Lattice constant c: theory against experiment

Lu2Pd2Pb (P4/mbm). In the lab it is 3.56 Å (diffraction). Calculations give 3.547 Å with GGA-PBEsol and 3.595 Å with r²SCAN.

LiNbO3 (R-3c). Measurements give 13.499 Å (diffraction). Calculations give 12.13 Å with GGA-PBEsol.

Sr2Cu2ZnO2Se2 (I4/mmm). Measurements give 18.375 Å (powder neutron diffraction). Calculations give 18.11 Å with GGA-PBEsol, 18.44 Å with r²SCAN and 18.5 Å with HSE.

USbSe (P4/nmm). Measurements give 8.681 Å (ZrSiS type). Calculations give 8.439 Å with GGA-PBEsol.

CoGa3 (P42/mnm). Experiment gives 6.431 Å, 6.435 Å (diffraction) and 6.26 Å (diffraction). Calculations give 6.375 Å with HSE, 6.483 Å with GGA-PBE, 6.377 Å with GGA-PBEsol, 6.4 Å with r²SCAN and 6.36 Å with PBE0.

MgHg2 (I4/mmm). Measurements give 8.799 Å (MoSi2 type) and 8.781 Å (C11b). Calculations give 8.952 Å with GGA-PBE and 8.76 Å with GGA-PBEsol.

Zr2Fe12P7 (P-6). Experiment gives 3.592 Å (hP21). Calculations give 3.589 Å with GGA-PBE.

chalcopyrite AgGaS2 (I-42d). Measurements give 10.27 Å (experiment) and 10.28 Å. Calculations give 10.4 Å with r²SCAN, 10.44 Å with PBE0, 10.49 Å with GGA-PBEsol, 10.62 Å with GGA-PBE and 10.5 Å with DFT-LDA.

PdF3 (R-3c). Measurements give 14.118 Å (PdF3 type). Calculations give 14.15 Å with r²SCAN and 14.1 Å with GGA-PBEsol.

SnP2S6 (R3). In the lab it is 19.424 Å (layered rhombohedral R3, hexagonal setting). Calculations give 22.48 Å with GGA-PBE, 18.81 Å with DFT-LDA, 22.07 Å with HSE, 20.31 Å with r2SCANh and 22.09 Å with PBE0.

chalcopyrite CuInTe2. In the lab it is 12.423 Å (polycrystal, powder XRD), 12.36 Å (tetragonal) and 12.365 Å (chalcopyrite, 298 K). Calculations give 12.39 Å with GGA-PBEsol, 12.53 Å with HSE, 12.52 Å with PBE0, 12.49 Å with r²SCAN and 12.64 Å with GGA-PBE.

Tl2PdCl4 (P4/mmm). Measurements give 4.282 Å (diffraction). Calculations give 4.309 Å with GGA-PBE.